compound; space group; system; functional; remark; result; measured
Sn3Ge3Si2; P3m1; -0.5% biaxial strain in the (11-20) plane; PBEsol; -; calculated energy band gap 0.00 eV; -
Sc5AlN6; C2/m; +2% biaxial strain in the (001) plane, other dimensions held; PBE; -; "elastic strain energy 12.40 meV atom⁻¹; average of the two in-plane principal stresses (tension taken as positive) 9.132 GPa"; -
zirconium tetrachloride; P2/c, #13; applied [001]–[010] shear of +3.6%; HSE06; -; calculated direct band gap 4.872 eV; -
hafnium nitride; Fm-3m, #225; using the TiN cell parameters; PBE; -; "DOS within ~0.2 eV of EF 0.251 states/eV per atom; average Fermi velocity 12.51 10⁵ m/s"; -
ordered In0.5Ga0.5N; P3m1, #156; using the InAlN2 cell parameters; HSEsol; -; calculated energy band gap 1.54 eV; In0.5Ga0.5N (alloy, wurtzite, P63mc): band gap 1.75 eV (film, 295 K, optical absorption)
Ta5Mo3; R32, #155; -; EAM (force field); -; lowest zone-centre optic mode frequency (negative when imaginary) 80.19 1/cm; -
TaNb2N3; R32; -3% biaxial strain in the (0001) plane; PET-MAD-S 1.6 (machine-learned potential); without LO-TO splitting; top zone-centre optical mode 624 1/cm; -
Mg5ZnO6; P2/m, #10; ε_[001] = -1.2%, uniaxial; PBE; without LO-TO splitting; top zone-centre optical mode 619 1/cm; -
ordered GaP0.5As0.5; P3m1, #156; -; PBE+D4; -; volume per atom 21.5 A^3/atom; -
ZrTi4N5; I4/m; +2% biaxial strain in the (001) plane; MACE-MPA-0 (machine-learned potential); -; "elastic strain energy 12.61 meV atom⁻¹; average of the two in-plane principal stresses (tension taken as positive) 9.338 GPa"; -
B20 PtAl; -; -; EAM (force field); without LO-TO splitting; top zone-centre optical mode 308 1/cm; -
In6TeSe2S3; Cm, #8; -; SevenNet-l3i5+D3(BJ) (machine-learned potential); -; volume per atom 29.2 A^3/atom; -